Calculated properties

## Zn3STe2 (C222)
DFT-r2SCAN results
volume: 23.1 Å³/atom

## SnZn5Si (P4/mmm)
DFT-PBEsol results
calculated band gap: 0.00 eV

## HgSnS2 (R-3m)
DFT (LDA) results
remark: doubtful: it relaxed to a cell whose proportions differ from the given one's by over 8%
energy of formation: -0.32 eV/atom

## Ir6RuHf (P4/mmm)
MACE-MPA-0 (machine-learned potential) results
shear modulus (Hill average): 179.3 GPa
Young's modulus (Hill average): 454.3 GPa
elastic constant C11: 573.2 GPa
elastic constant C12: 173.2 GPa
elastic constant C13: 228.6 GPa
elastic constant C33: 515.0 GPa

## Al2Pt4TiY (P-6m2)
DFT-PBEsol results
lowest optical phonon at the zone centre (negative if imaginary): 55.92 cm⁻¹
resistivity from phonons at 300 K (in the basal plane): 26.75 μΩ cm
resistivity from phonons at 300 K (along c): 64.66 μΩ cm
electron-phonon coupling constant λ: 0.426
electrons' mean free path at 300 K: 4.752 nm

## AlSr2O3H (I4mm), at 6 GPa
DFT-r2SCAN results
static permittivity: 10.2

## GaAlW2S8 (Cm)
SevenNet-0 (machine-learned potential) results
shear modulus (Hill average): 30.18 GPa
Young's modulus (Hill average): 78.97 GPa
highest zone-centre vibration of the computed cell: 430.1 cm⁻¹
energy of mixing from WAlS4 and WGaS4 in the C2/m structure: 0.334 meV/atom
Poisson's ratio (Hill average): 0.308
longitudinal speed of sound in a polycrystal: 4.681 km/s

## rhodium monoarsenide (RhAs) (Pnma)
DFT (LDA) results
volume: 15.1 Å³/atom
observed: volume = 15.09 Å³/atom (diffraction)

## Hf3C2P (P-3m1)
SevenNet-0 (machine-learned potential) results
bulk modulus: 179 GPa

## AlTa2 (I4/mmm)
PET-MAD-S 1.6 (machine-learned potential) results
energy of formation: -0.10 eV/atom
observed: AlTa2 (P42/mnm): formation enthalpy = -34.2 kJ/mol (298 K, Knudsen effusion mass spectrometry)

## SrRh2As2 (I4/mmm)
AM05 results
energy of formation: -0.78 eV/atom

## MnTi3Ta2 (R-3m)
DFT-r2SCAN results
calculated band gap: 0.00 eV

## GaCd2LiS4 (I-42m), (001) in-plane biaxial strain of +1.5%
PET-OMat-S (machine-learned potential) results
lowest optical phonon at the zone centre (negative if imaginary): 64.13 cm⁻¹

## MgAgAuY (F-43m)
DFT-PBEsol results
bulk modulus: 85 GPa

## Pt2MgYSb2 (P-4m2)
DFT-r2SCAN results
bulk modulus: 105 GPa

## PdCu2Cr (P4/mmm), in the CrPt2Pd lattice
HSE12 results
density of states within about 0.2 eV of the Fermi level: 0.253 states/eV per atom
spin polarisation near the Fermi level: 27.52 %
largest spin moment on one atom: 4.105 μB

## Ga2InP2As (Imm2)
PET-OMAD-S (machine-learned potential) results
remark: without LO-TO splitting
top optical phonon: 357 cm-1

## Ru5V (Cmmm), in the VNi5 lattice
MACE-MPA-0 (machine-learned potential) results
remark: without LO-TO splitting
top optical phonon: 355 cm-1

## Al4Si4AsP3 (Cm)
rev-vdW-DF2 results
hole mass (harmonic mean over directions): 0.281 m_e

## GaSi5 (P-6m2)
DFT-r2SCAN results
density: 4.014 g/cm³
mean distance to the nearest neighbour: 2.693 Å
lattice constant a: 2.704 Å
lattice constant c: 13.73 Å
mean distance from the Si site to its 12 nearest neighbours: 2.722 Å

## YInSe2S (Cc)
DFT-r2SCAN results
static permittivity: 19.5

## Sr2AuAs (R3m)
DFT-r2SCAN results
remark: without LO-TO splitting
top optical phonon: 157 cm-1

## NbSr2O4 (I4/mmm), at 5 GPa
DFT-HSE06 results
density of states within about 0.2 eV of the Fermi level: 0.274 states/eV per atom

## strontium thioaluminate (SrAl2S4) (I422)
DFT (LDA) results
remark: doubtful
hole mass (harmonic mean over directions): 1.278 m_e